Calculated properties

With DFT (PBEsol), we obtain for Ta2Co3Al (P4/mmm) a V/N of 12.9 Å^3/atom.
With r2SCAN meta-GGA, we obtain for YAuAg (I4mm) a V/N of 21.0 Å^3/atom.
With EAM (force field), we obtain for FePdNi (P-6m2) a V/N of 12.7 Å^3/atom.
With DFT (PBEsol), we obtain for CoFe7 (Fm-3m) (remark: doubtful) a V/N of 10.0 Å^3/atom.
Calculations on ordered Si0.5Sn0.5 (Cm) (-1% biaxial strain in the (001) plane) with DFT-LDA yield a V/N of 27.6 Å^3/atom.
With r2SCAN meta-GGA, we obtain for Mn2Co2PdPt5Ni6 (Fmm2) a V/N of 13.0 Å^3/atom.
Calculations on SnGe4C7 (P3m1) with PET-MAD-S 1.6 (machine-learned potential) yield a V/N of 11.6 Å^3/atom.
Calculations on AgIn5 (I4/mcm) (at 3 GPa) with HSE06 hybrid DFT yield a V/N of 23.8 Å^3/atom.
Calculations on zinc blende mercury(II) telluride with DFT (PBEsol) yield a V/N of 34.5 Å^3/atom. Experiment gives it a volume of 33.85 Å³/atom (diffraction).
Calculations on FeAlGe (P4/nmm) with vdW-DF3-opt1 yield a V/N of 14.0 Å^3/atom.
With DFT (PBEsol), we obtain for LuInSc2Tl4Se8 (C2/m) (at 1 GPa) a V/N of 25.4 Å^3/atom.
Calculations on keatite (silicon(IV) oxide) (P43212) (-1.5% uniaxial strain along [001]) with CHGNet 0.3.0 (machine-learned potential) yield a V/N of 14.6 Å^3/atom. Measurements on unstrained SiO2 (P41212) find a volume of 13.34 Å³/atom (diffraction).